Relaxed structures from a DFT study of interstitial Au in As2Se3 (C2/m)

They can include metastable forms and reference structures, such as a clean host or a free molecule. Learned potentials proposed many of the starting structures, and made any amorphous part.

A periodic cell (As40AuSe60, charge +3), relaxed in r2SCAN+rVV10:
101
Lattice="-13.6814 0 -0.0324 -6.0329 9.333 -9.487 -6.0329 -9.333 -9.487" pbc="T T T"
Se -13.944 0.002 -18.652
As -16.307 -0.04 -17.656
Se -11.847 -1.848 -16.313
Se -11.823 1.868 -16.309
Se -18.71 -0.03 -16.212
Se -22.286 0.021 -15.862
Se -15.453 -1.866 -15.78
Se -15.514 1.886 -15.822
As -10.824 3.709 -14.958
As -10.862 -3.713 -14.931
As -10.858 0.001 -14.93
As -17.692 -1.877 -14.849
As -17.72 1.851 -14.829
As -14.1 -3.733 -13.662
As -14.065 0.015 -13.657
As -20.927 1.864 -13.555
As -14.093 3.742 -13.636
As -20.96 -1.844 -13.527
Se -9.571 -5.59 -12.655
Se -9.517 -1.848 -12.654
Se -16.272 -0.021 -12.664
Se -16.331 3.732 -12.705
Se -16.282 -3.708 -12.63
Se -9.499 1.843 -12.623
Se -9.492 5.555 -12.62
Se -13.031 -1.859 -12.332
Se -13.075 1.895 -12.273
Se -13.102 5.6 -12.254
Se -13.13 -5.627 -12.222
Se -19.959 -3.77 -12.171
Se -19.961 -0.003 -12.177
Se -19.939 3.713 -12.174
As -15.492 -5.587 -10.856
As -15.526 5.607 -10.85
As -8.835 -7.548 -10.756
As -8.959 -3.762 -10.845
As -15.413 -1.814 -10.849
As -8.764 0.073 -10.769
As -15.478 1.905 -10.829
As -8.723 3.764 -10.75
As -8.75 7.428 -10.766
Se -17.887 5.589 -9.85
Se -11.173 -7.542 -9.79
Se -17.881 -5.595 -9.846
Se -11.187 -3.734 -9.819
Se -17.741 -1.78 -9.844
Se -11.105 0.03 -9.798
Se -17.841 1.862 -9.833
Se -11.076 3.747 -9.787
Se -11.099 7.43 -9.785
Au -6.035 -3.735 -9.481
Se -14.647 -7.498 -9.2
Se -8.01 -5.689 -9.153
Se -14.563 -3.734 -9.179
Se -7.87 -1.872 -9.151
Se -14.578 0.075 -9.208
Se -14.653 3.768 -9.214
Se -14.676 7.452 -9.212
Se -7.876 1.852 -9.135
Se -7.865 5.609 -9.15
As -16.989 -7.541 -8.229
As -16.792 -3.705 -8.152
As -16.916 0.08 -8.242
As -10.235 1.883 -8.181
As -17.002 3.77 -8.233
As -17.028 7.434 -8.248
As -10.339 -5.654 -8.148
As -10.258 -1.88 -8.142
As -10.226 5.592 -8.148
Se -5.792 -3.698 -6.825
Se -12.622 -1.84 -6.777
Se -5.729 0.032 -6.816
Se -5.793 3.744 -6.816
Se -12.721 -5.608 -6.667
Se -12.664 1.903 -6.737
Se -12.649 5.599 -6.745
Se -9.47 -3.759 -6.368
Se -16.261 5.643 -6.379
Se -16.234 -5.621 -6.344
Se -16.179 -1.877 -6.342
Se -9.454 -0.029 -6.327
Se -16.205 1.911 -6.303
Se -9.415 3.72 -6.306
As -4.73 -1.786 -5.433
As -11.668 0.023 -5.372
As -4.793 1.895 -5.428
As -11.648 3.739 -5.368
As -11.653 -3.734 -5.337
As -14.891 -3.755 -4.07
As -8.07 -1.874 -4.143
As -14.926 -0.029 -4.084
As -8.05 1.842 -4.14
As -14.987 3.651 -4.076
Se -10.303 -1.855 -3.206
Se -3.513 -0.045 -3.21
Se -10.265 1.895 -3.184
Se -7.054 -0.038 -2.774
Se -13.927 -1.879 -2.697
Se -13.989 1.833 -2.694
As -9.484 -0.017 -1.331
Se -11.844 0.014 -0.376

A periodic cell (As20AuSe30, charge +3), relaxed in r2SCAN+rVV10:
51
Lattice="-0.8078 0 9.4708 6.8407 -9.333 0.0162 6.8407 9.333 0.0162" pbc="T T T"
Se 5.132 -5.624 0.258
Se 5.137 -1.843 0.259
Se 11.822 -0.037 0.334
Se 4.98 1.905 0.33
Se 4.987 5.599 0.564
As 9.387 -3.734 1.23
As 2.834 -1.871 1.275
As 9.477 0.027 1.311
As 2.634 1.837 1.299
As 9.671 3.742 1.288
Se 6.896 -3.732 2.537
Se 6.942 -7.524 2.656
Se 6.947 0.056 2.668
Se 7.251 3.795 2.72
Se 7.25 7.409 2.713
Se 3.217 3.69 3.143
Se 3.66 -3.731 3.246
Se 10.068 -1.826 3.159
Au 5.207 5.598 3.153
Se 3.42 0.118 3.305
Se 10.267 1.749 3.328
As 7.772 -5.57 3.963
As 7.781 -1.905 3.968
As 1.135 0.038 4.072
As 7.982 1.825 4.097
As 8.336 5.601 4.188
As 4.84 -5.604 5.37
As 4.847 -1.857 5.376
As 11.684 0.002 5.405
As 4.855 1.869 5.402
As 4.903 5.598 5.641
Se 9.436 -3.736 6.19
Se 2.629 -1.846 6.302
Se 9.463 3.72 6.313
Se 9.453 -0.087 6.397
Se 2.62 1.953 6.385
Se 5.813 -7.51 6.738
Se 5.811 -3.733 6.744
Se 5.821 0.043 6.751
Se 5.896 3.724 6.816
Se 5.891 7.473 6.811
As 3.44 -3.73 8.104
As 10.129 -1.792 8.187
As 3.405 -0.003 8.176
As 10.243 1.872 8.187
As 3.288 3.655 8.181
Se 7.823 -5.635 9.109
Se 7.822 -1.831 9.109
Se 1.046 -0.13 9.154
Se 7.885 1.996 9.171
Se 7.951 5.599 9.288

A periodic cell (As20AuSe30, charge +3), relaxed in r2SCAN+rVV10 with forces of up to 0.12 eV/Å left:
51
Lattice="-0.8078 0 9.4708 6.8407 -9.333 0.0162 6.8407 9.333 0.0162" pbc="T T T"
Se 11.841 0.023 0.207
Se 4.934 1.939 0.307
Se 4.973 5.622 0.305
Se 5.022 -5.75 0.726
Se 4.953 -1.817 0.65
As 2.518 -1.795 1.327
As 9.356 -0.032 1.252
As 2.646 1.844 1.262
As 9.472 -3.619 1.355
As 9.458 3.717 1.567
Se 6.944 -7.455 2.74
Se 7.042 -3.725 2.728
Se 7.137 0.055 2.688
Se 6.953 7.545 2.751
Se 7.036 3.761 2.899
Se 3.31 0.163 2.951
Se 3.325 -3.645 3.187
Se 10.243 -1.935 3.153
Se 3.431 3.686 3.152
Se 10.296 1.835 3.36
As 7.977 -1.841 4.024
As 1.056 0.045 4.035
As 8.067 -5.581 4.059
As 7.989 5.654 4.211
As 8.034 2.022 4.382
As 4.519 -5.95 5.034
As 5.003 -1.409 5.177
As 11.539 -0.191 5.383
As 5.001 5.635 5.427
As 4.874 2.021 5.459
Se 2.787 -1.765 6.112
Se 9.21 3.718 6.112
Se 9.567 -3.721 6.152
Se 2.611 1.844 6.308
Se 9.302 -0.014 6.384
Se 5.642 -7.586 6.479
Au 4.686 -3.223 6.848
Se 5.863 0.199 6.787
Se 6.716 -4.592 6.899
Se 5.746 3.801 6.946
Se 5.787 7.487 6.87
As 3.299 0.147 8.126
As 10.02 1.708 8.112
As 3.254 3.889 8.111
As 10.22 -1.862 8.221
As 3.576 -3.829 8.946
Se 7.502 -5.335 8.996
Se 0.982 0.03 9.048
Se 7.784 -1.841 9.229
Se 7.764 1.834 9.221
Se 8.027 5.512 9.155

A periodic cell (As40AuSe60, charge +3), relaxed in r2SCAN+rVV10:
101
Lattice="-13.6814 0 -0.0324 -6.0329 9.333 -9.487 -6.0329 -9.333 -9.487" pbc="T T T"
Se -13.903 0.023 -18.696
As -16.27 -0.068 -17.658
Se -11.864 -1.817 -16.26
Se -18.653 -0.014 -16.274
Se -11.965 1.874 -16.173
Se -22.372 0.219 -16.093
Se -15.401 -1.855 -15.823
Se -15.495 1.859 -15.753
As -10.909 0.04 -14.958
As -17.628 -1.868 -14.869
As -10.882 3.763 -14.852
As -10.741 -3.642 -14.838
As -17.742 1.843 -14.831
As -20.807 -1.454 -13.867
As -13.874 -3.688 -13.576
As -20.889 1.997 -13.558
As -14.144 3.739 -13.61
As -14.026 0.028 -13.536
Se -9.54 -5.604 -12.89
Se -16.152 -3.675 -12.85
Se -9.307 -1.711 -12.84
Se -16.283 0.024 -12.7
Se -16.37 3.739 -12.667
Se -9.524 5.578 -12.598
Se -9.44 1.823 -12.523
Se -19.815 0.165 -12.308
Se -19.035 -4.475 -12.204
Se -13.108 1.917 -12.187
Se -19.924 3.792 -12.186
Se -13.17 5.618 -12.212
Se -13.13 -5.612 -12.101
Au -21.116 -3.216 -12.13
Se -13.037 -1.821 -12.105
As -15.643 -5.5 -10.933
As -15.541 5.596 -10.851
As -8.821 -7.608 -10.826
As -15.471 -1.789 -10.798
As -15.555 1.873 -10.803
As -8.686 0.128 -10.716
As -8.731 3.79 -10.738
As -8.733 7.404 -10.721
Se -18.217 -5.387 -10.127
As -8.494 -3.764 -9.973
Se -11.091 -7.498 -9.767
Se -10.856 -3.744 -9.816
Se -17.926 -1.787 -9.828
Se -10.988 0.01 -9.809
Se -17.93 1.886 -9.844
Se -11.058 3.754 -9.781
Se -17.931 5.549 -9.82
Se -11.097 7.449 -9.761
Se -14.796 -7.4 -9.253
Se -14.744 -3.722 -9.204
Se -14.674 0.007 -9.22
Se -14.679 3.76 -9.197
Se -14.722 7.511 -9.247
Se -7.828 1.907 -9.106
Se -7.83 5.628 -9.113
Se -7.808 -5.742 -8.812
Se -7.815 -1.816 -8.719
As -17.085 -7.518 -8.316
As -17.196 0.001 -8.3
As -17.082 7.46 -8.311
As -17.067 -3.639 -8.192
As -10.173 1.948 -8.157
As -17.011 3.82 -8.214
As -10.191 5.615 -8.122
As -10.243 -5.723 -7.999
As -10.249 -1.756 -8.001
Se -5.759 0.053 -6.752
Se -12.634 1.915 -6.75
Se -12.682 -5.627 -6.743
Se -5.9 -3.75 -6.722
Se -12.703 -1.829 -6.722
Se -12.591 5.606 -6.742
Se -5.726 3.786 -6.587
Se -16.206 5.708 -6.455
Se -16.338 -1.952 -6.427
Se -9.321 3.73 -6.388
Se -16.328 -5.588 -6.336
Se -9.467 0.008 -6.282
Se -9.535 -3.729 -6.207
Se -16.173 1.813 -6.201
As -4.9 -1.841 -5.446
As -11.54 3.738 -5.389
As -11.761 -3.733 -5.317
As -11.722 0.043 -5.341
As -4.705 2.05 -5.118
As -15.063 3.325 -4.518
As -14.932 -3.76 -4.086
As -8.12 -1.859 -4.125
As -15.01 -0.22 -4.115
As -8.035 1.889 -4.09
Se -10.306 1.884 -3.272
Se -10.358 -1.864 -3.177
Se -3.562 -0.031 -3.055
Se -13.987 1.668 -3.009
Se -13.95 -1.934 -2.674
Se -7.119 0.001 -2.722
As -9.578 -0.008 -1.399
Se -11.936 0.017 -0.444

A periodic cell (As40AuSe60, charge +1), relaxed in r2SCAN+rVV10:
101
Lattice="-13.6814 0 -0.0324 -6.0329 9.333 -9.487 -6.0329 -9.333 -9.487" pbc="T T T"
Se -13.849 -0.047 -18.668
As -16.2 -0.113 -17.742
Se -18.692 -0.047 -16.299
Se -11.872 1.853 -16.278
Se -11.851 -1.881 -16.239
Se -15.443 -1.892 -15.805
Se -22.307 0.007 -15.828
Se -15.44 1.781 -15.762
As -10.834 -3.729 -14.868
As -17.689 -1.898 -14.922
As -10.863 0 -14.884
As -17.716 1.739 -14.862
As -10.909 3.736 -14.887
As -20.898 -1.86 -13.659
As -14.107 -3.729 -13.604
As -14.114 0.009 -13.596
As -21.002 1.868 -13.622
As -14.123 3.749 -13.614
Se -9.462 -5.612 -12.656
Se -16.337 -3.728 -12.665
Se -9.442 -1.878 -12.701
Se -16.347 -0.001 -12.657
Se -16.352 3.724 -12.656
Se -9.524 5.609 -12.655
Se -9.546 1.862 -12.647
Se -19.913 -3.739 -12.288
Se -13.117 5.607 -12.258
Se -13.094 -5.598 -12.227
Se -13.124 -1.832 -12.245
Se -19.964 0.018 -12.238
Se -13.114 1.861 -12.219
Se -19.986 3.725 -12.239
As -8.636 -7.537 -10.861
As -8.693 -3.728 -10.87
As -15.572 -5.585 -10.842
As -15.597 -1.84 -10.83
As -8.685 0.027 -10.809
As -15.543 1.86 -10.797
As -8.73 3.714 -10.814
As -15.57 5.582 -10.815
As -8.691 7.414 -10.825
Se -11.149 -3.381 -10.221
Se -17.914 -5.607 -9.852
Se -10.945 -7.516 -9.815
Se -17.934 -1.847 -9.844
Se -11.055 0.057 -9.792
Se -17.899 1.867 -9.827
Se -11.08 3.732 -9.807
Se -17.902 5.598 -9.832
Se -11.05 7.44 -9.84
Se -14.695 -7.473 -9.184
Se -7.734 -5.598 -9.214
Se -14.745 -3.714 -9.175
Se -7.87 -1.841 -9.19
Se -14.698 0 -9.177
Se -7.832 1.879 -9.201
Se -14.698 3.761 -9.204
Se -7.845 5.57 -9.195
Se -14.695 7.476 -9.18
Au -12.184 -4.758 -8.49
As -10.212 -1.797 -8.26
As -17.065 -7.464 -8.207
As -17.103 -3.723 -8.218
As -17.04 0.013 -8.207
As -10.185 1.889 -8.185
As -17.043 3.736 -8.208
As -10.182 5.56 -8.194
As -17.033 7.477 -8.213
As -9.904 -5.842 -8.081
Se -5.854 -3.715 -6.769
Se -5.814 0.017 -6.768
Se -12.635 1.89 -6.812
Se -5.801 3.741 -6.768
Se -12.651 5.587 -6.809
Se -12.615 -1.854 -6.625
Se -9.408 -0.004 -6.367
Se -16.261 1.865 -6.356
Se -16.32 -5.597 -6.336
Se -12.907 -5.641 -6.327
Se -16.278 -1.872 -6.343
Se -9.403 3.751 -6.317
Se -16.252 5.599 -6.348
Se -9.351 -3.728 -6.242
As -4.832 -1.857 -5.396
As -11.632 0.058 -5.394
As -4.817 1.878 -5.396
As -11.651 3.743 -5.421
As -11.459 -3.575 -5.126
As -14.95 -3.754 -4.15
As -8.071 -1.877 -4.159
As -14.901 -0.026 -4.176
As -14.894 3.724 -4.175
As -8.061 1.866 -4.112
Se -10.327 -1.833 -3.245
Se -3.439 0.012 -3.167
Se -10.29 1.886 -3.182
Se -13.919 -1.894 -2.785
Se -13.87 1.846 -2.818
Se -7.075 -0.004 -2.748
As -9.492 0.043 -1.28
Se -11.867 0.008 -0.343

A periodic cell (As20AuSe30, charge +1), relaxed in r2SCAN+rVV10 with forces of up to 0.14 eV/Å left:
51
Lattice="-0.8078 0 9.4708 6.8407 -9.333 0.0162 6.8407 9.333 0.0162" pbc="T T T"
Se 4.974 -5.514 0.267
Se 4.961 -1.868 0.307
Au 12.269 -1.885 0.336
Se 4.949 1.764 0.288
Se 12.027 0.517 0.672
Se 5.183 5.049 0.673
As 2.582 1.797 1.299
As 9.446 3.778 1.314
As 9.614 -3.895 1.421
As 2.645 -1.874 1.395
As 9.612 0.135 1.395
Se 7.068 -3.727 2.7
Se 7.075 -0.019 2.705
Se 7.046 -7.473 2.841
Se 7.073 3.721 2.829
Se 7.084 7.458 2.817
Se 3.468 -3.716 3.179
Se 3.456 -0.019 3.174
Se 3.337 3.734 3.245
Se 10.309 -1.88 3.306
Se 10.205 1.843 3.272
As 7.936 -5.579 4.142
As 8.023 -1.875 4.065
As 7.965 1.83 4.142
As 1.271 0.003 4.186
As 8.117 5.582 4.193
As 11.643 -0.027 5.338
As 4.861 -5.586 5.442
As 4.789 -1.869 5.415
As 4.815 5.6 5.35
As 4.869 1.848 5.455
Se 2.516 -1.868 6.223
Se 2.594 1.886 6.221
Se 9.368 -3.786 6.306
Se 9.369 0.038 6.289
Se 9.435 3.708 6.251
Se 5.803 7.455 6.634
Se 5.782 -7.483 6.776
Se 5.751 -3.708 6.82
Se 5.748 -0.03 6.828
Se 5.792 3.735 6.797
As 9.759 -1.87 7.844
As 3.274 -3.701 8.171
As 3.263 -0.051 8.176
As 10.227 1.941 8.211
As 3.367 3.64 8.213
Se 7.793 -1.856 9.116
Se 7.855 -5.607 9.237
Se 0.931 -0.007 9.194
Se 7.862 1.863 9.241
Se 7.783 5.577 9.22

A periodic cell (As40AuSe60, charge +1), relaxed in r2SCAN+rVV10:
101
Lattice="-13.6814 0 -0.0324 -6.0329 9.333 -9.487 -6.0329 -9.333 -9.487" pbc="T T T"
Se -13.735 0.517 -18.336
As -16.164 0.133 -17.602
Se -18.672 -0.007 -16.267
Se -11.838 -1.87 -16.16
Se -11.829 1.909 -16.15
Se -15.427 -1.874 -15.767
Se -22.274 0.005 -15.837
Se -15.527 1.877 -15.794
As -17.66 -1.868 -14.865
As -17.767 1.875 -14.876
As -10.829 3.764 -14.851
As -10.786 -3.76 -14.797
As -10.79 0.025 -14.797
As -20.958 -1.87 -13.652
As -14.129 -3.739 -13.607
As -14.127 -0.007 -13.606
As -20.953 1.853 -13.643
As -14.088 3.739 -13.56
Se -9.508 -5.607 -12.686
Se -16.36 -3.741 -12.667
Se -9.523 -1.869 -12.717
Se -16.358 0.003 -12.667
Se -9.51 1.869 -12.69
Se -16.339 3.731 -12.676
Se -9.519 5.548 -12.681
Se -19.94 3.721 -12.265
Se -13.118 -5.604 -12.197
Se -19.982 -3.729 -12.248
Se -13.13 -1.873 -12.247
Se -19.983 -0.01 -12.244
Se -13.113 1.864 -12.202
Se -13.1 5.595 -12.187
As -9.102 7.464 -11.131
As -8.683 -7.361 -10.769
As -15.577 -5.603 -10.815
As -8.742 -3.696 -10.823
As -15.584 -1.873 -10.813
As -8.742 -0.048 -10.823
As -15.573 1.855 -10.814
As -8.691 3.616 -10.767
As -15.58 5.595 -10.793
Se -11.123 7.461 -9.884
Se -11.042 -7.445 -9.792
Se -17.92 -5.603 -9.824
Se -11.102 -3.724 -9.82
Se -17.914 -1.871 -9.831
Se -11.102 -0.023 -9.816
Se -17.915 1.858 -9.824
Se -11.047 3.701 -9.794
Se -17.911 5.599 -9.821
Se -14.714 -7.467 -9.178
Se -7.872 -5.502 -9.201
Se -14.709 -3.735 -9.194
Se -7.861 -1.868 -9.199
Se -14.708 -0.004 -9.191
Se -7.876 1.761 -9.2
Se -14.714 3.734 -9.178
Se -14.713 7.468 -9.176
Au -7.426 7.464 -9.175
Se -7.708 5.079 -8.846
As -17.045 -7.456 -8.196
As -10.256 -5.532 -8.2
As -17.044 -3.739 -8.217
As -10.215 -1.869 -8.175
As -17.041 0.002 -8.213
As -10.262 1.795 -8.202
As -17.047 3.721 -8.198
As -17.05 7.466 -8.173
As -10.134 5.461 -8.108
Se -12.669 -5.575 -6.796
Se -5.822 -3.731 -6.766
Se -12.645 -1.87 -6.787
Se -5.821 -0.007 -6.766
Se -12.677 1.834 -6.797
Se -12.648 5.606 -6.776
Se -5.795 3.687 -6.658
Se -16.249 -5.597 -6.348
Se -9.421 -3.726 -6.333
Se -16.278 -1.873 -6.329
Se -9.424 -0.015 -6.338
Se -16.248 1.85 -6.342
Se -9.501 3.713 -6.304
Se -16.239 5.587 -6.349
As -11.647 -3.722 -5.391
As -4.85 -1.866 -5.407
As -11.65 -0.012 -5.394
As -4.796 1.833 -5.358
As -11.743 3.722 -5.389
As -14.89 -3.749 -4.172
As -14.892 -0.001 -4.177
As -14.92 3.733 -4.158
As -8.06 -1.873 -4.08
As -8.053 1.849 -4.073
Se -10.305 -1.868 -3.194
Se -3.489 0.051 -3.196
Se -10.307 1.866 -3.195
Se -13.866 -1.872 -2.89
Se -13.908 1.867 -2.781
Se -7.071 0.001 -2.7
As -9.554 -0.008 -1.302
Se -11.883 -0.011 -0.333

A periodic cell (As20AuSe30, charge -1), relaxed in r2SCAN+rVV10 with forces of up to 0.21 eV/Å left:
51
Lattice="-0.8078 0 9.4708 6.8407 -9.333 0.0162 6.8407 9.333 0.0162" pbc="T T T"
Se 5.139 -1.851 0.172
Se 5.101 -5.584 0.342
Se 11.912 0.078 0.306
Se 5.08 1.872 0.337
Se 5.057 5.536 0.283
As 9.629 -3.672 1.346
As 9.648 -0.049 1.349
As 2.751 1.899 1.256
As 9.595 3.717 1.275
As 2.822 -1.862 1.393
Se 6.983 -3.781 2.536
Se 6.968 0.071 2.533
Se 10.855 -1.873 2.665
Se 7.162 -7.487 2.775
Se 7.172 3.772 2.767
Se 7.344 7.473 2.769
Se 3.639 -3.759 3.238
Se 3.633 0.05 3.238
Se 3.459 3.844 3.234
Se 10.306 1.769 3.258
As 8.04 -5.542 4.031
As 7.089 -1.855 4.016
As 8.04 1.823 4.019
As 1.417 0.042 4.157
As 8.266 5.581 4.174
Au 9.519 -1.772 4.689
As 4.739 -1.855 5.189
As 4.929 -5.627 5.405
As 4.886 1.901 5.376
As 11.641 -0.081 5.535
As 4.85 5.636 5.525
Se 2.617 1.897 6.184
Se 9.49 3.726 6.204
Se 9.446 -3.785 6.446
Se 2.36 -1.86 6.493
Se 9.419 0.085 6.492
Se 5.776 -0.041 6.643
Se 5.784 -3.645 6.653
Se 5.919 -7.37 6.827
Se 5.894 3.68 6.81
Se 5.807 7.467 6.894
As 3.355 -3.63 8.057
As 3.348 -0.077 8.07
As 10.174 -1.862 8.216
As 10.332 1.99 8.277
As 3.439 3.645 8.25
Se 7.923 -5.702 9.145
Se 7.877 -1.857 9.151
Se 7.947 1.987 9.15
Se 1.083 -0.026 9.269
Se 7.93 5.638 9.29

A periodic cell (As20AuSe30, charge -1), relaxed in r2SCAN+rVV10 with forces of up to 0.14 eV/Å left:
51
Lattice="-0.8078 0 9.4708 6.8407 -9.333 0.0162 6.8407 9.333 0.0162" pbc="T T T"
Se 11.905 0.076 0.3
Se 5.103 5.652 0.348
Se 5.023 -5.572 0.406
Se 5.067 -1.845 0.456
Se 5.054 1.955 0.543
As 2.701 -1.812 1.249
As 9.616 -3.689 1.328
As 9.631 0.053 1.327
As 9.506 3.812 1.377
As 2.63 1.891 1.485
Se 6.905 7.435 2.335
Se 6.934 -7.121 2.597
Se 7.09 -3.465 2.608
Se 6.982 3.623 2.572
Se 7.109 0.058 2.688
Se 3.323 -3.677 3.162
Se 3.396 -0.116 3.211
Se 10.357 -1.791 3.295
Se 10.277 1.975 3.277
Se 3.344 3.745 3.278
As 7.846 5.799 3.877
As 7.851 -5.415 3.977
As 7.968 1.954 4.019
As 8.049 -1.751 4.06
As 1.39 -0.994 4.269
Au 0.483 1.148 4.97
As 11.554 0.021 5.356
As 4.829 5.597 5.412
As 4.83 -5.464 5.456
As 4.962 1.892 5.457
As 5.033 -1.787 5.593
Se 9.439 3.868 6.327
Se 9.475 -3.737 6.363
Se 9.368 0.035 6.39
Se 2.72 1.879 6.394
Se 2.821 -1.761 6.524
Se 5.912 3.762 6.749
Se 5.802 7.505 6.674
Se 5.741 -7.334 6.791
Se 6 0.125 6.842
Se 5.942 -3.706 6.855
As 10.244 -1.841 8.149
As 10.097 1.941 8.188
As 3.455 -3.715 8.287
As 3.461 0.099 8.31
As 3.445 3.741 8.297
Se 1.099 0.07 9.102
Se 7.94 5.616 9.105
Se 7.967 -5.544 9.233
Se 7.95 -1.821 9.213
Se 7.871 1.87 9.195

A periodic cell (As20AuSe30, charge -1), relaxed in r2SCAN+rVV10 with forces of up to 0.16 eV/Å left:
51
Lattice="-0.8078 0 9.4708 6.8407 -9.333 0.0162 6.8407 9.333 0.0162" pbc="T T T"
Se 12.116 0.026 0.064
Se 5.126 -5.476 0.298
Se 4.983 -1.804 0.349
Se 4.982 1.855 0.35
Se 5.124 5.529 0.296
As 9.909 0.026 1.101
As 9.677 -3.782 1.232
As 9.678 3.833 1.233
As 2.611 -1.758 1.358
As 2.613 1.811 1.356
Se 6.884 -7.375 2.609
Se 6.887 7.424 2.609
Se 7.189 -3.639 2.844
Se 7.63 0.021 2.78
Se 7.19 3.687 2.841
Se 3.432 -3.581 3.234
Se 2.936 0.027 3.165
Au 5.308 0.023 3.225
Se 3.432 3.63 3.232
Se 10.587 -1.908 3.324
Se 10.584 1.953 3.325
As 8.017 -5.617 4.058
As 0.178 0.024 4.146
As 8.019 5.665 4.059
As 8.358 -1.923 4.274
As 8.353 1.968 4.271
As 11.491 0.023 4.924
As 4.868 -5.518 5.321
As 4.875 5.567 5.324
As 4.863 -1.829 5.519
As 4.867 1.876 5.521
Se 9.455 -3.747 6.241
Se 9.451 3.796 6.242
Se 2.591 -1.807 6.313
Se 2.594 1.857 6.313
Se 5.767 -7.429 6.544
Se 5.772 7.477 6.545
Se 9.061 0.025 6.565
Se 5.845 -3.68 6.845
Se 5.849 3.728 6.847
Se 5.72 0.023 6.965
As 10.261 -1.778 7.91
As 10.26 1.826 7.906
As 3.283 0.022 8.135
As 3.43 -3.641 8.237
As 3.428 3.689 8.233
Se 7.897 -5.45 9.144
Se 0.934 0.023 9.144
Se 7.897 5.498 9.149
Se 8.022 -1.821 9.247
Se 8.02 1.869 9.25

A periodic cell (As20AuSe30, charge -1), relaxed in r2SCAN+rVV10:
51
Lattice="-0.8078 0 9.4708 6.8407 -9.333 0.0162 6.8407 9.333 0.0162" pbc="T T T"
Se 5.12 1.83 0.073
Se 5.062 -5.512 0.242
Se 5 -1.808 0.192
Se 11.803 -0.159 0.285
Se 5.004 5.497 0.311
As 2.665 -1.867 1.242
As 9.526 -3.733 1.303
As 9.598 0.006 1.352
As 2.682 1.798 1.4
As 9.629 3.656 1.388
Se 6.88 -0.046 2.677
Se 10.874 1.838 2.702
Se 7.191 3.599 2.745
Se 7.361 -7.464 2.78
Se 7.097 -3.79 2.796
Se 7.166 7.345 2.821
Se 10.242 -1.83 3.142
Se 3.619 -0.059 3.238
Se 3.539 -3.826 3.324
Se 3.626 3.748 3.269
As 7.971 -1.922 4.048
As 1.343 -0.093 4.196
As 8.133 5.515 4.18
As 8.298 -5.609 4.29
As 7.421 1.685 4.255
Au 9.848 0.912 4.744
As 4.564 -1.898 5.193
As 12.275 0.142 5.233
As 4.673 1.927 5.26
As 4.728 5.647 5.292
As 4.88 -5.579 5.419
Se 9.322 -3.678 6.15
Se 2.39 -1.92 6.187
Se 2.393 1.886 6.212
Se 9.454 3.655 6.343
Se 5.688 3.813 6.65
Se 5.756 -3.712 6.677
Se 5.49 -0.037 6.699
Se 5.665 7.561 6.729
Se 5.975 -7.457 6.791
Se 8.821 -0.011 6.785
As 10.065 -1.825 8.102
As 3.331 0.026 8.066
As 10.1 1.824 8.135
As 3.322 -3.767 8.171
As 3.338 3.7 8.224
Se 7.79 -1.991 9.228
Se 7.896 1.988 9.204
Se 7.847 5.665 9.165
Se 7.851 -5.701 9.28
Se 0.887 -0.001 9.389

A periodic cell (As20AuSe30, charge +2, net moment 1 μB), relaxed in HSE06:
51
Lattice="-0.8078 0 9.4708 6.8407 -9.333 0.0162 6.8407 9.333 0.0162" pbc="T T T"
Se 5.122 -5.601 0.206
Se 5.123 -1.865 0.21
Se 11.802 -0.008 0.342
Se 4.959 1.877 0.333
Se 4.968 5.602 0.513
As 9.412 -3.733 1.234
As 2.849 -1.876 1.256
As 9.499 0.024 1.334
As 2.657 1.843 1.321
As 9.687 3.746 1.267
Se 6.913 -3.734 2.58
Se 6.971 -7.525 2.688
Se 6.976 0.059 2.69
Se 7.275 3.779 2.73
Se 7.273 7.421 2.727
Au 5.233 5.6 3.134
Se 3.666 -3.733 3.243
Se 10.051 -1.829 3.187
Se 3.209 3.692 3.172
Se 3.426 0.114 3.277
Se 10.27 1.75 3.3
As 7.787 -5.58 3.981
As 7.789 -1.889 3.981
As 1.181 0.029 4.071
As 8.024 1.836 4.091
As 8.336 5.599 4.16
As 4.819 -5.615 5.354
As 4.823 -1.847 5.359
As 11.651 -0.013 5.427
As 4.819 1.881 5.421
As 4.896 5.599 5.646
Se 9.45 -3.735 6.237
Se 2.62 -1.835 6.276
Se 9.458 3.707 6.289
Se 9.444 -0.08 6.399
Se 2.609 1.947 6.386
Se 5.785 -7.509 6.719
Se 5.777 -3.733 6.699
Se 5.79 0.041 6.728
Se 5.862 3.711 6.822
Se 5.858 7.489 6.819
As 3.426 -3.732 8.088
As 10.126 -1.787 8.195
As 3.379 -0.007 8.173
As 10.219 1.873 8.186
As 3.285 3.653 8.186
Se 7.844 -5.623 9.14
Se 7.844 -1.844 9.14
Se 1.068 -0.124 9.178
Se 7.908 1.989 9.193
Se 7.97 5.598 9.281

A periodic cell (As20AuSe30, charge +1), relaxed in HSE06 with forces of up to 0.12 eV/Å left:
51
Lattice="-0.8078 0 9.4708 6.8407 -9.333 0.0162 6.8407 9.333 0.0162" pbc="T T T"
Se 4.983 1.781 0.195
Se 4.924 -5.582 0.328
Se 5.074 5.526 0.323
Se 4.851 -1.883 0.359
Se 11.902 0.029 0.367
As 9.644 -3.698 1.225
As 2.647 1.792 1.245
As 9.593 -0.012 1.286
As 9.463 3.763 1.294
As 2.611 -1.843 1.364
Se 7.038 -0.113 2.4
Se 7.116 -3.827 2.717
Se 6.965 3.737 2.716
Se 7.129 -7.411 2.826
Se 7.034 7.463 2.933
Se 3.41 -3.761 3.132
Se 3.41 -0.048 3.144
Se 10.233 -1.859 3.19
Se 10.21 1.82 3.252
Se 3.516 3.808 3.311
As 7.904 1.787 3.706
As 7.973 -1.874 3.925
As 1.239 0 4.145
As 8.068 -5.584 4.177
As 8.122 5.648 4.214
As 4.611 2.306 5.044
As 4.813 -5.709 5.409
As 4.761 5.801 5.372
As 4.808 -2.005 5.464
As 11.776 0.031 5.482
Au 6.897 0.952 5.774
Se 2.518 -1.987 6.163
Se 2.598 1.903 6.238
Se 9.415 3.638 6.318
Se 9.408 -3.647 6.357
Se 9.544 -0.067 6.407
Se 5.755 3.895 6.525
Se 5.75 -3.888 6.721
Se 5.852 -7.466 6.786
Se 5.878 7.521 6.783
Se 5.723 -0.588 7.22
As 3.219 -3.856 8.129
As 3.316 3.749 8.077
As 10.307 -1.844 8.213
As 3.329 -0.032 8.229
As 10.187 1.829 8.22
Se 7.912 -5.601 9.121
Se 7.882 1.799 9.128
Se 7.985 -1.917 9.201
Se 7.8 5.527 9.161
Se 0.897 0.038 9.286
